zinc antimonite in P4_2/mbc, neutral oxygen vacancy (next to 1 Sb and 2 Zn), 28-atom cell; PBE0@PBE; calculated widest gap near the Fermi level 2.469 eV; calculated gap between filled and empty levels 2.469 eV
TaNbAsP(010) surface in Imm2, 6.8 Å film; PET-OMat-S (machine-learned potential); surface energy 2.32 J/m²
tungsten molybdenum selenide (WMo3Se8) in Pmm2, bismuth at the molybdenum position (site 2 of 3), 1 in 6; DFT-LDA (remark: doubtful: it includes the strain energy of another functional's geometry); substitution energy 5.51 eV
Cu2SSe in P3m1, neutral sulfur vacancy (site 1 of 3), 36-atom cell, from the pure elements; PET-OMat-S (machine-learned potential); formation energy 0.83 eV
lithium aluminum disulfide in P3m1, tin at the aluminum position, 1 in 9; r²SCAN (remark: doubtful: it includes the strain energy of another functional's geometry); substitution energy 2.53 eV
brucite-type H2FeO2, 2D sheet, 1 layer; LDA+U (remark: doubtful); net magnetic moment 0.80 μB per atom
wurtzite CdSe in P63mc, (11-20) surface, 4.3 Å film; revTPSS; ionization potential 5.97 eV [measured: CdSe (P63mc): ionisation energy 6.65 eV]
L12 MnNi3 in Pm-3m; GGA-PBEsol; volume 10.8 Å³ per atom [measured: volume 11.60 Å³/atom (diffraction)]
ScBiSb2Se6, manganese at the scandium position in a sheet, 1 in 4; GGA-PBEsol; substitution energy 3.73 eV
Te, (001) film, about 10 Å thick; GGA-PBE (remark: doubtful); density of states within about 0.2 eV of the Fermi level 0.683 states/eV per atom
strontium iron cobalt oxide (Sr2FeCoO6) in Fm-3m, neutral cobalt antisite on the iron site, 40-atom cell, from the pure elements; DFT-LDA; formation energy 1.55 eV
zirconium zinc phosphide (ZrZnP) in P31m, arsenic at the phosphorus position (next to 3 Zn and 6 Zr), 1 in 9; GGA-PBE; substitution energy 0.46 eV
WMoSSe3 in P3m1, neutral Mo-on-W antisite, 24-atom cell, from the pure elements; SevenNet-0 (machine-learned potential) (remark: doubtful: it includes the strain energy of another functional's geometry); formation energy -0.28 eV
alpha-bismuth ferrite, tin at the bismuth position, 1 in 6; GGA-PBE; substitution energy 0.10 eV
SnSi3 in Cmcm; r²SCAN; calculated smallest direct gap 0.631 eV
Tl3AsSe2S(010) surface in Cm, 9.6 Å film; HSE06@PBE; calculated smallest direct gap 2.006 eV
TaNbN in P3m1, neutral H interstitial, 27-atom cell, from the pure elements; r²SCAN (remark: doubtful: it includes the strain energy of another functional's geometry); formation energy 0.33 eV
Pb4SSe3 in P4/mmm; GGA-PBEsol; volume 27.8 Å³ per atom
Co-Cu-Al compound CoCuAl in P3m1; EAM (force field) (remark: doubtful: it relaxed to a cell whose proportions differ from the given one's by over 8%); elastic constant C44 25.58 GPa; Poisson's ratio (Hill average) 0.338; longitudinal speed of sound in a polycrystal 4.415 km/s; transverse speed of sound in a polycrystal 2.186 km/s; elastic Debye temperature 309.8 K
dibarium nitride in R-3m; PW91; density of states within about 0.2 eV of the Fermi level 0.656 states/eV per atom; mean Fermi velocity 2.767 10⁵ m/s
cinnabar-type mercury selenide(10-10) surface, 13.5 Å film; GGA-PBE (remark: doubtful: it includes the strain energy of another functional's geometry); surface energy 0.20 J/m²
YNaOS(11-20) surface in P3m1, 8.5 Å film; HSE06@PBE; ionization potential 5.71 eV
D03 Fe3Co(110) surface in Fm-3m, 8.0 Å film; GGA-PBE; density of states within about 0.2 eV of the Fermi level 0.772 states/eV per atom; spin polarisation near the Fermi level -39.85 %; largest spin moment on one atom 2.750 μB
β-Bi2Pd, neutral bismuth antisite on the palladium site, 27-atom cell, Pd-rich; DFT-LDA (remark: doubtful: it includes the strain energy of another functional's geometry); formation energy 2.47 eV
Nb2Mo2Se5S in Pm; r²SCAN; density 6.776 g/cm³; mean distance to the nearest neighbour 2.524 Å; lattice constant a 6.624 Å; lattice constant b 3.378 Å; lattice constant c 9.172 Å; β of the conventional cell 106.1 °
rock-salt indium phosphide; vdW-DF-cx; density of states within about 0.2 eV of the Fermi level 0.529 states/eV per atom; mean Fermi velocity 7.392 10⁵ m/s
W3Mo2Si10 in Fmmm; r²SCAN; formation energy -0.37 eV per atom
Sb4Se3Te3(010) surface in C2/m, 8.3 Å film; PET-OMat-S (machine-learned potential); surface energy 0.18 J/m²
Fe-Ni compound Fe2Ni3 in R-3m; MACE-MPA-0 (machine-learned potential); formation energy 0.03 eV per atom
Ir-Co compound Ir2Co in Immm, (100) surface plane, 4.0 Å film; GGA-PBE; density of states within about 0.2 eV of the Fermi level 1.606 states/eV per atom; spin polarisation near the Fermi level 6.82 %; largest spin moment on one atom 1.722 μB
Al3InGa2TeSe5, 2D sheet; PBE+D4; calculated band gap 2.05 eV
VCoAg in Imm2, (100) surface, 5.9 Å film; GGA-PBE (remark: doubtful); calculated band gap 0.00 eV